Computed values

Formula; Space group; System; Functional; Remark; Result; experimental value
La1 Mg1 Tl1; P-62m; -; DFT (r2SCAN); -; volume per atom 28.6 Å3/atom; volume 28.07 Å³/atom (diffraction)
As1 Ni1 Sc1; Pnma; -; r2SCAN+rVV10; -; volume per atom 15.0 Å3/atom; -
Li3Ni5FeO9; C2/m; -; r2SCAN+U; the magnetic order is undecided; "maximum local magnetic moment 3.95 Bohr magnetons; saturation magnetisation μ_0M_s 0.15 T; energy change from FM to the most stable non-FM ordering -16 meV per magnetic atom"; -
Ba4Sb5Br2; I4/mmm; -; r2SCAN+rVV10; -; magnetic moment 0.00 μB per atom; -
Pa2Ru3Ga; P63/mmc; -; DFT (r2SCAN); -; magnetic moment 0.00 μB per atom; -
defect chalcopyrite cadmium thiogallate; -; -; DD-r2SCANH with spin-orbit coupling; -; computed band-gap energy 3.90 eV; band gap 3.44 eV
tetragonal zirconia; -; -; vdW-DF3-opt2; -; magnetic moment 0.00 μB per atom; -
B2 C1 Ir2 U1; I4/mmm; wavelength: 633, thickness: 10; DFT (r2SCAN); -; "minimum ħω_p over polarizations 3.64 eV; spectral reflectance at 633 nm 49 %; quasi-static Q_LSPR (−ε1/ε2) at 633 nm 0.00; lightness index L* 76; a* (CIE 1976 L*a*b*) 0.00; color coordinate b* -4"; -
Li1 Na2 Sb1 Se3; Pna2_1; -; r2SCAN+rVV10; -; volume per atom 26.2 Å3/atom; -
herzenbergite (tin monosulfide); -; -; r2SCAN+rVV10; -; "maximum eigenvalue of the hole effective-mass tensor 3.65 m₀; energy separation between the highest and second-highest valence bands at the VBM k-point 0.21 eV; minimum CB to CB+1 separation ΔE_min around the CBM 0.72 eV; minimum energy spacing between the highest and second-highest valence bands near the band edge 0.00 eV; avg. intralayer hole eff. mass 0.33 m₀"; hole mass 0.95 m_e (orthorhombic, density-of-states)
Cd1 O9 Sr3 Zn5; Cc; -; DFT (r2SCAN); without LO-TO splitting; maximum zone-center phonon frequency (no LO-TO splitting) 568 1/cm; -
monoclinic zinc orthoborate; -; -; r2SCAN, averaged at 300 K; -; average effective mass of holes 4.39 m₀; -
Ga2 H2 K1 Te1; Cm; -; DFT (r2SCAN); -; volume per atom 24.3 Å3/atom; -
Li6PbSi; P4/mmm; -; DFT (r2SCAN); -; magnetic moment 0.00 μB per atom; -
Ag1 K2 P1 S4; I-4; -; DFT (r2SCAN); -; volume per atom 25.8 Å3/atom; -
C1 O2 Zr6; P-31m; -; linear response in PBEsol; -; electron-phonon coupling constant 1.00; -